Simulation summary

revTPSS gives C40 tantalum disilicide a V/N of 14 Å^3/atom. Experimentally, it has a volume of 14.47 Å³/atom (diffraction).
revPBE+D3 predicts that tetragonal InNd4S9Sb (P43212) has a unit-cell parameter a of 9.998 Å and a c of 27.740 Å. Experimentally, it has a = 10.072, c = 27.829 Å (293 K, diffraction).
revTPSS gives FeB-type zirconium monosilicide a unit-cell parameter a of 6.964 Å, a b-axis lattice constant of 3.775 Å and a c of 5.292 Å. In the lab, it shows a = 6.993, b = 3.784, c = 5.3 Å (powder, Debye-Scherrer XRD, on the paper's own axes).
PBE+D3 gives C14 Mn2Ti a spin magnetic moment μS on the titanium atom of 0.00 μB and a spin magnetic moment μS on the manganese atom of 0.00 μB.
DFT-HSE06 gives α-zirconium tungstate a V/N of 18 Å^3/atom. In experiments on it, the volume is 17.44 Å³/atom (diffraction).
DFT-PBE gives tetragonal dimanganese boride (I4/mcm) a spin magnetic moment μS on the manganese atom of 1.23 μB.
r²SCAN0 predicts that KAsSe2 (Cc) has a calculated band gap of 3.2 eV.
PBE+D3 predicts that monoclinic BaO9Te4 (C2/c) has an ε_inf of 4.59.
RPBE gives cubic Fe2GaMn (Fm-3m) (remark: in its own antiferromagnetic order) a magnetization M of 0.0 Bohr magnetons per atom.
vdW-DF3-opt2 gives rocksalt rubidium hydride a formation energy from the elements of -0.3 eV/atom. Experiment gives RbH (Fm-3m) a formation enthalpy of -52.3 kJ/mol (single crystal, 298 K).
HSE06, corrected for spin-orbit coupling gives monoclinic O11Pr2Te4 (C2/c) (remark: 4f levels left out) a calculated band gap of 4.7 eV.
DFT-HSE06 gives tetragonal GeLi2O5Ti (P4/nmm) a unit-cell parameter a of 6.591 Å and a c of 4.456 Å. Experiment gives it a = 6.611, c = 4.437 Å (X-ray powder diffraction).
B3LYP gives Hg3AsS4Cl (P63mc) (on the r2SCAN structure) (remark: it relaxed far from the starting structure) a calculated minimum vertical gap between the valence and conduction bands of 3.08 eV.
DFT-r2SCAN gives weissbergite (thallium antimony sulfide) a V/N of 28 Å^3/atom. In the lab, TlSbS2 (P-1) shows a volume of 26.66 Å³/atom (diffraction).
rVV10 predicts that Eu3S4 (I-43d) has a unit-cell parameter a of 8.607 Å. As measured, it has a = 8.527 Å (Th3P4 type).
DFT (LDA) predicts that CaC2-type barium peroxide has a unit-cell parameter a of 3.734 Å and a c of 6.640 Å. In experiments on it, a = 3.806, c = 6.841 Å (C11).